First-principles data

VAu4 (C2/m) by r2SCAN meta-GGA => a-axis length 9.200 Å, b-axis lattice constant 3.991 Å, unit cell dimension c 6.521 Å, ρ 16.38 g/cm³, mean NN distance 2.831 Å, lattice angle β of the conventional cell 134.7 °
Ba3SrTa2O9 (P63/m) by HSE06 hybrid DFT => a-axis length 6.076 Å, unit cell dimension c 15.54 Å, ρ 6.720 g/cm³, mean NN distance 2.138 Å, minimum first-shell coordination distance d_min of O 1.893 Å, longest O–X distance (X = first-shell neighbor) 2.135 Å [experiment: a = 6.078, c = 15.336 Å (diffraction)]
Ga6AlP6Sb (R3m) by r2SCAN meta-GGA => a-axis length 3.923 Å, unit cell dimension c 67.44 Å, ρ 4.173 g/cm³, mean NN distance 2.376 Å
L12 Fe3Ga (Pm-3m), spins parallel by DFT (PBEsol) => a-axis length 3.598 Å, ρ 8.457 g/cm³, mean NN distance 2.544 Å [experiment: Fe3Ga (Pm-3m): a = 3.701 Å (diffraction)]